Calculated properties

GGA-PBEsol run on Hf3TiNbN5 in Cm, No. 8 finished: volumetric mass density = 11.39 g cm⁻³, energy relative to competing phases = 41 meV atom⁻¹, total DOS at the Fermi energy = 0.26 per eV per atom
HSE06 run on NbSbO5 in P-1, No. 2, temperature: 300, grain: 50 finished: component of the lattice thermal conductivity tensor along c at 300 K (DFT-HSE06, BTE) = 12.64 W/m·K
r2SCAN+rVV10 run on YTe2S in Cmcm finished: formation energy = -1.29 eV/atom
r²SCAN run on Cu2GeO3 in P-1, No. 2 finished: bulk modulus K = 113 GPa
r²SCAN run on AgCuB2Se4 in P222_1, No. 17 finished: r2SCAN phonon thermal conductivity in the a direction at 300 K from Boltzmann transport theory = 1.01 W/m·K, κ_lat,b (300 K, BTE, r2SCAN) = 1.46 W/m·K, lattice thermal conductivity along the c axis at 300 K (BTE, r2SCAN) = 1.17 W/m·K, mean free path above which phonons carry half of the heat at 300 K (Boltzmann transport, r²SCAN) = 28.2 nm, r2SCAN-BTE orientationally averaged lattice thermal conductivity at 300 K in the isotopically pure limit = 1.25 W/m·K, proportion of heat-carrying phonon scattering due to four-phonon interactions in an r2SCAN BTE calculation at 300 K = 17.2 %
r²SCAN run on YRhPdSb in P4/nmm, No. 129 finished: rms group velocity of electrons at the Fermi energy = 3.66 10⁵ m/s, plasma frequency anisotropy ω_p,max/ω_p,min = 1.27
the Boltzmann equation for a metal (on r2SCAN's electron-phonon coupling, with PBEsol's spin-orbit correction) run on HfN in P6_3/mmc, No. 194, spin-orbit: if heavy finished: phonon contribution to the electrical resistivity at 300 K = 32.64 μΩ-cm, r2SCAN electron-phonon resistivity at 300 K in the lowest-resistivity direction, including any SOC correction = 20.51 μΩ-cm, resistivity anisotropy ρ_max/ρ_min (r2SCAN, with any spin-orbit correction) = 2.26, electron λ_mfp (300 K, r2SCAN, any SOC correction applied) = 15.3 nm, Drude momentum relaxation time of electrons at 300 K in r2SCAN, with any spin-orbit coupling correction included = 24.2 fs, ρ(300 K) for 8 nm × 8 nm wire (r2SCAN, SOC-corrected where applicable) = 39.4 μΩ-cm [experimental value: HfN (Fm-3m): resistivity 33 μΩ cm (295 K, handbook value)]
r²SCAN run on YGeH in Cmcm, spin-orbit: if heavy finished: r2SCAN electron-phonon resistivity at 300 K in the lowest-resistivity direction, including any SOC correction = 18.80 μΩ-cm, resistivity anisotropy ρ_max/ρ_min (r2SCAN, with any spin-orbit correction) = 2.07, ρ_ph(77 K) from Ziman's formula (r2SCAN, with any SOC correction) = 4.24 μΩ-cm, (1/ρ)(dρ/dT) of the phonon-limited resistivity at 300 K in r2SCAN with any SOC correction = 0.407 % per K, Drude relaxation time at 300 K = 14.2 fs, Drude plasma frequency calculated with r2SCAN = 3.47 eV
r²SCAN run on Th3As4 (111) surface in P4/nmm, No. 129 finished: electron work function = 3.20 eV
GGA-PBEsol run on WOs3 in P6_3/mmc, No. 194 finished: average linear CTE at 300 K from full quasi-harmonic PBEsol calculations = 5.2 ppm/°C, fraction of the positive contribution to thermal expansion canceled by modes with negative Grüneisen parameters at 300 K (PBEsol) = 0.00 %
r2SCAN+D4 run on HgS in Pnma, No. 62 finished: shear modulus = 11 GPa, E-modulus = 28 GPa
r²SCAN run on YMg2SbO6 in C2/m, No. 12 finished: shear modulus = 74 GPa, E-modulus = 184 GPa